Zr2SnSb2 (P4/mbm)
functional: r²SCAN
resistivity–mean free path product along the worst axis: 27.3 ×10⁻¹⁶ Ω m²

Au8InSb4 (gold indium antimonide) (P-1)
functional: r²SCAN
free-carrier plasma frequency: 3.74 eV
vF,rms: 5.61 ×10⁵ m/s
bulk resistivity × electron mean free path: 21.5 ×10⁻¹⁶ Ω m²
smallest intraband plasma frequency: 3.45 eV
highest plasma frequency ωp in any direction: 4.15 eV
resistivity–mean free path product along the best axis: 18.5 ×10⁻¹⁶ Ω m²

BaMg2Cl6 (barium magnesium chloride) (P-31m)
functional: r2SCAN+rVV10
electric field gradient Vzz at Ba: -3.90 ×10²¹ V/m²
asymmetry parameter of the electric field gradient at Ba: 0.00
Ba NQCC (absolute value): 22.2 MHz
Ba NQR frequency ν_NQR (highest line): 11.1 MHz
electric field gradient Vzz at Mg: 0.00 ×10²¹ V/m²
electric field gradient Vzz at Cl: -4.97 ×10²¹ V/m²

GaCr2N MAX phase
functional: r²SCAN
largest on-site spin moment (sphere-integrated): 2.20 Bohr magnetons
E(best non-AM order) − E(best AM order): -151 meV per magnetic atom
measured: ordered moment = 1.56 μB (for Cr, 6 K, neutron powder diffraction)